[r²SCAN+D4] SbTe in R-3m, rhombohedral: formation energy = 0.04 eV per atom
[r²SCAN with the gap of HSE06, with independent particles] scheelite hafnium germanate: film extinction coefficient at 193 nm = 0.06, n (film, λ = 193 nm) = 2.57
[HSE06] Te2O5 (ditellurium pentoxide) in P2_1/c, monoclinic: net magnetic moment μ = 0.00 Bohr magnetons per atom
[Boltzmann equation in r²SCAN+rVV10] BeF2 (beryllium fluoride) in Cmc2_1, orthorhombic, temperature: 300: direction-averaged lattice contribution to the thermal conductivity at room temperature from Boltzmann transport theory at the r2SCAN level = 13.20 W/m-K, minimum over directions of the lattice thermal conductivity κl at room temperature from r2SCAN Boltzmann transport = 1.68 W/m-K, lattice thermal conductivity anisotropy κ_max/κ_min at room temperature (dispersion-corrected r2SCAN) = 16.3, mean phonon Γ/ω (r2SCAN+vdW, 300 K) = 1.6 %, off-diagonal share of the lattice thermal conductivity at room temperature from r2SCAN Boltzmann transport = 1.00 %
[r²SCANh] delafossite ScAgO2 in R-3m, rhombohedral (remark: without LO-TO splitting): ω_max(Γ) = 650 1/cm
[r2SCAN] Ga4CdP4S in R3m, rhombohedral: r2SCAN-calculated ε_inf = 8.63
[r2SCAN] Ruddlesden–Popper Sn2Sr3O7 in Cmc2_1, orthorhombic: mean atomic volume = 14.2 Å³ per atom [lab value: Sn2Sr3O7 (Cmcm): volume = 14.12 Å³/atom (diffraction)]
[r2SCAN] Sc5MgO8 in F-43m, cubic: rigidity modulus = 69 GPa, elastic modulus = 181 GPa
[HSE06] Zn4HgCs16P8 in R-3m, rhombohedral: formation energy = -0.39 eV per atom
[r²SCAN, with independent particles] WNiN2 in P6_3/mmc, hexagonal: film extinction coefficient at 193 nm = 2.09, n (film, λ = 193 nm) = 2.48, layer thickness d (OD = 3, λ = 193 nm) = 49 nm
[r2SCAN] AlGaCa2O5 in Ima2, orthorhombic: mean atomic volume = 11.8 Å³ per atom
[Boltzmann equation in PET-MAD, on a structure that the potential relaxed and DFT didn't] Al2InZnAs3Se in Pm, monoclinic, temperature: 300: isotropic average of the lattice thermal conductivity κl at room temperature from MLP-based BTE calculations = 10.67 W/m-K, BTE-calculated κ_latt in the direction of easiest heat flow at room temperature (ML interatomic potential) = 11.14 W/m-K, lattice thermal conductivity along the least conductive direction at room temperature (BTE, machine-learned potential) = 10.01 W/m-K, max-to-min anisotropy ratio of the phonon thermal conductivity at room temperature from BTE calculations with a machine-learned force field = 1.11, mean lattice contribution to the thermal conductivity at room temperature with all elements monoisotopic (Boltzmann equation, machine-learnt potential) = 10.78 W/m-K, MLIP-BTE average phonon linewidth normalized by frequency at room temperature = 0.91 %
[r2SCAN] CaCuVO5H in P2_12_12_1, orthorhombic: rigidity modulus = 43 GPa, elastic modulus = 111 GPa
[r2SCAN] Mg2SnCN4 in P-3m1, trigonal, temperature: 300: lattice contribution to the c-axis thermal conductivity at room temperature from Boltzmann transport theory at the r2SCAN level = 8.24 W/m-K
[r2SCAN] VSbO5 in P2_1/c, monoclinic: rigidity modulus = 78 GPa, elastic modulus = 191 GPa
[strained cells' levels (r²SCAN, without spin-orbit coupling)] Se5S in P2/c, monoclinic, temperature: 600, bands: hse06, carriers: electrons, doping: 19: conduction-band deformation potential = 1.2 eV
[r2SCAN] InAgMg2 in P4/mmm, tetragonal: calculated density = 5.54 g cm⁻³, energy relative to competing phases = 16 meV atom⁻¹, cohesive energy (E_coh) = 2.33 eV per atom, DOS at the Fermi level = 0.31 per eV per atom
[r2SCAN] TaAlB4 in P6/mmm: mean atomic volume = 8.8 Å³ per atom
[r²SCAN with the gap of HSE06, with independent particles] TiSnO3 in R-3, gap: HSE06, wavelength: 193, period: 100, width: 30, height: 150: n (film, λ = 193 nm) = 1.94, film extinction coefficient at 193 nm = 1.32
[r2SCAN] ThCeO4 in R-3m, rhombohedral, temperature: 300: largest principal value of the r2SCAN BTE lattice thermal conductivity tensor at room temperature = 9.78 W/m-K, isotopically pure average lattice thermal conductivity at room temperature (r2SCAN, BTE) = 9.64 W/m-K, four-phonon scattering fraction for heat-carrying modes at room temperature from the Boltzmann transport equation with r2SCAN = 4.0 %, phonon mean free path at which the normalized cumulative κL reaches 0.5 (BTE with r2SCAN, T = 300 K) = 18.7 nm, r2SCAN phonon thermal conductivity in the a direction at room temperature from Boltzmann transport theory = 9.78 W/m-K, r2SCAN lattice thermal conductivity κL in the b direction at room temperature from the phonon Boltzmann equation = 9.78 W/m-K
[Boltzmann equation in r²SCAN+U, with Pt's mass set to 47.9] PtTiO4 in Cmmm, temperature: 300, mass of: Pt, mass: 47.9: fraction of κL due to wave-like tunneling at room temperature from the r2SCAN+U Boltzmann transport equation with one element's atomic mass altered = 1.49 %, 4ph share of the total scattering rate of heat-carrying phonons at room temperature (r2SCAN+U phonon BTE, mass substitution on one element) = 8.3 %, phonon MFP at 50% κL accumulation at room temperature from the r2SCAN+U BTE with the atomic mass of one element modified = 40.1 nm, κ_lat(300 K) along the a axis from the BTE with r2SCAN+U force constants and mass substitution on one element = 19.62 W/m-K, κph along b (300 K, Peierls–Boltzmann equation, r²SCAN+U, mass substitution on one element) = 18.41 W/m-K, κph ∥ c (300 K, phonon BTE, r2SCAN+U, mass of one atomic species changed) = 43.50 W/m-K
[r2SCAN] CaSO4 (calcium sulfate) in I4_1/amd, tetragonal, temperature: 300: lattice contribution to the c-axis thermal conductivity at room temperature from Boltzmann transport theory at the r2SCAN level = 9.97 W/m-K [lab value: CaSO4 (anhydrite, Cmcm): thermal conductivity = 4.76 W/(m K) (polycrystal, 298 K, mineral aggregate, average over orientations)]
[r²SCAN+U+rVV10] Mg3CuO4 in P4_122, tetragonal: calculated density = 4.47 g cm⁻³, energy relative to competing phases = 38 meV atom⁻¹
[the spin-polarised Bethe-Salpeter equation (on G0W0's levels from HSE06)] TcLi8O6 in R-3, rhombohedral: lowest d–d excitation energy from the Bethe–Salpeter equation = 3.32 eV